Compound	Space group	System	Method	Remark	Result	expt.
orthorhombic ZnYCsSe3	Cmcm, no. 63	-	r2SCAN+rVV10	-	cohesive energy (E_c) 4.15 eV atom⁻¹	-
mullite-type Ga4Bi2O9	-	-	vdW-DF-cx	-	compression modulus 94 GPa	bulk modulus 102 GPa (synchrotron powder XRD in diamond anvil cell)
marcasite FeTe2	Pnnm, no. 58	-	HSE06, corrected for spin-orbit coupling	-	calculated E_g (direct) 1.69 eV	-
orthorhombic ZnSeO3	Pbca, no. 61	-	vdW-DF3-opt2	-	calculated E_g (direct) 4.03 eV	-
wurtzite-stannite ZnCu2SiS4	-	on the r2SCAN structure	HISS	-	calculated E_g (direct) 3.24 eV	smallest direct gap 3.48 eV (wurtz-stannite, single crystal, E parallel to c, extrapolated to 0 K, piezoreflectance)
cubic MoAg2O4	Fd-3m, no. 227	-	r2SCAN meta-GGA	-	maximum phonon frequency at Γ with the non-analytical term correction 868 cm-1	-
orthorhombic RbH3Se2O6	P212121, no. 19	-	HSE06+D3	-	volume per atom 13 Å^3/atom	volume 13.74 Å³/atom (diffraction)
CuSiO3·H2O	R-3	-	revTPSS	-	spin moment of copper 0.66 μB	-
α-Sb5O7I	-	-	optB88-vdW	-	volume per atom 19 Å^3/atom	volume 19.20 Å³/atom (diffraction)
rock-salt NiO	-	-	vdW-DF3-opt2	-	stiffness matrix element C33 372 GPa; stiffness matrix element C44 57.0 GPa; stiffness matrix element C66 57.0 GPa	C44 109.5 GPa (single crystal, 300 K, smoothed values from one set of single-crystal measurements)
calcite-type CdCO3	-	on the r2SCAN structure	RPA	Reuss's bound; only a stand-in for this quantity	compression modulus 104 GPa	bulk modulus 97 GPa
rhombohedral NaBO2	R-3c, no. 167	-	HSE06+D3	-	calculated E_g (direct) 6.15 eV	-
Sr2YTaO6	P21/c	-	r2SCAN+D3	-	static k value 25	Sr(Y0.5Ta0.5)O3 (alloy, perovskite): static permittivity 28 (ceramic, microwave frequency)
tetragonal CuTlSe2	I-42d, no. 122	-	B3LYP	-	enthalpy of formation -0.3 eV atom⁻¹	formation enthalpy -97.91 kJ/mol, or -0.2537 eV/atom (298 K, EMF)
hexagonal Laves phase Os2Sc	-	-	rVV10	-	lattice parameter a 5.261 Å; c 8.594 Å	a = 5.179, c = 8.484 Å (C14)
CdYb2S4 thiospinel	-	-	r2SCAN+D4	-	volume per atom 24 Å^3/atom	volume 24.24 Å³/atom (diffraction)
Pb4FeSb6S14	P21/c	-	r2SCAN+rVV10, corrected for spin-orbit coupling	-	enthalpy of formation -0.4 eV atom⁻¹	-
monoclinic ZnCs2Ge3S8	P21/c, no. 14	-	HSEsol	it relaxed far from the starting structure	enthalpy of formation -0.8 eV atom⁻¹	-
Cr3B4	Immm	-	AM05	-	enthalpy of formation -0.5 eV atom⁻¹	formation enthalpy -281.2 kJ/mol (orthorhombic, 298 K)
LiF	Fm-3m	-	optB88-vdW	without LO-TO splitting	highest Γ-point phonon frequency 302 cm-1	highest zone-centre phonon 305.2 cm⁻¹
rock-salt ZrN	-	-	PBE0	-	lattice parameter a 4.562 Å	a = 4.56 Å (NaCl type)
rhombohedral Sn2Na3ClF6	R-3c, no. 167	-	HSE06 hybrid DFT	-	calculated band gap 4.4 eV	optical gap 3.88 eV (UV-vis-NIR diffuse reflectance edge)
orthorhombic CoP	Pnma, no. 62	-	r2SCAN+D4	-	enthalpy of formation -0.5 eV atom⁻¹	formation enthalpy -34 kcal/mol (298 K)
tetragonal Cu2CaBa2Tl2O8	I4/mmm, no. 139	-	HSE06 hybrid DFT	-	spin moment of copper 0.65 μB	-